Th3P4-type hafnium(IV) nitride by vdW-DF3-opt2 -> C33 458 GPa, C44 138 GPa, C66 138 GPa
rock-salt YbSe (Fm-3m) by MS2 -> C33 160 GPa, C44 29.5 GPa, C66 29.5 GPa
B1 hafnium carbide by DFT-r2SCAN -> C33 534 GPa
GdFeO3 (Pnma) by DFT (LDA) -> C33 324 GPa, C44 83.4 GPa, C66 113 GPa
vaesite (nickel disulfide) by r2SCANh -> C33 187 GPa, C44 70.1 GPa, C66 70.1 GPa
α-strontium phosphate (R-3m) by MS2 -> C33 198 GPa, C44 46.7 GPa, C66 46.5 GPa
rutile (titanium dioxide) by MS2 -> C33 507 GPa, C44 125 GPa, C66 233 GPa; vs experiment: C33 484 GPa (rutile, single crystal, 298 K, adiabatic), C44 124.4 GPa (rutile, single crystal, 298 K, adiabatic), C66 192 GPa
marcasite-type iron diselenide (Pnnm) by r2SCAN0 -> C33 203 GPa, C44 75.7 GPa, C66 115 GPa
1T-titanium diselenide by r2SCAN+D4 -> C33 34.1 GPa, C44 11.4 GPa, C66 45.4 GPa; vs experiment: C33 39 GPa, C44 14.3 GPa (trigonal, single crystal, inelastic neutron scattering), C66 39 GPa (trigonal, single crystal, inelastic neutron scattering)
Bi4Si3O12 (I-43d) by revPBE -> C33 102 GPa, C44 44.1 GPa, C66 44.1 GPa
GdB6 (gadolinium hexaboride) (Pm-3m) by vdW-DF-cx -> C33 465 GPa, C44 48.8 GPa, C66 48.8 GPa; vs experiment: C44 42 GPa (single crystal, 200 K, ultrasonic)
smithsonite (zinc carbonate) (R-3c) by r2SCANh -> C33 169 GPa, C44 46.7 GPa, C66 77.0 GPa
fcc palladium hydride by vdW-DF3-opt2 -> C33 215 GPa, C44 60.1 GPa, C66 60.1 GPa
zinc-blende indium phosphide (F-43m) by PBE0 -> C33 102 GPa, C44 48.0 GPa, C66 48.0 GPa; vs experiment: C44 45.6 GPa
calcium magnesium metasilicate diopside by rev-vdW-DF2 -> C33 260 GPa, C44 78.7 GPa, C66 74.2 GPa
zinc-blende gallium arsenide by HSE06+D3 -> C33 125 GPa, C44 64.2 GPa, C66 64.2 GPa; vs experiment: C44 59.4 GPa (at room temperature, on a single crystal)
Tl3AsSe3 (thallium arsenic selenide) (R3m) by optB88-vdW -> C33 29.9 GPa, C44 7.0 GPa, C66 6.7 GPa; vs experiment: C33 37.2 GPa (acoustic velocity), C44 8.15 GPa (acoustic velocity)
A15 trichromium silicide by r2SCAN+rVV10 -> C33 410 GPa, C44 154 GPa, C66 154 GPa; vs experiment: C44 129 GPa
Ca3Cr2Si3O12 (Ia-3d) by PBE0 -> C33 310 GPa, C44 87.0 GPa, C66 87.0 GPa; vs experiment: C44 84 GPa (uvarovite, garnet, single crystal, 298 K)
dhcp La (P63/mmc) by DFT-r2SCAN -> C33 45.8 GPa, C44 11.0 GPa, C66 11.0 GPa
post-perovskite CaPtO3 by DFT-HSE06 -> C33 350 GPa, C44 70.6 GPa, C66 88.1 GPa
hexagonal CrH (P63/mmc) by vdW-DF2 -> C33 394 GPa, C44 152 GPa, C66 111 GPa
tetragonal silver gallium sulfide by LAK -> C33 75.1 GPa, C44 30.1 GPa, C66 32.6 GPa; vs experiment: C33 75.8 GPa (chalcopyrite, Brillouin scattering), C44 24.1 GPa (tetragonal, single crystal, 298 K), C66 30.8 GPa (chalcopyrite, Brillouin scattering)
Ta2AlC MAX phase (P63/mmc) by PBE0 -> C33 363 GPa, C44 161 GPa, C66 78.5 GPa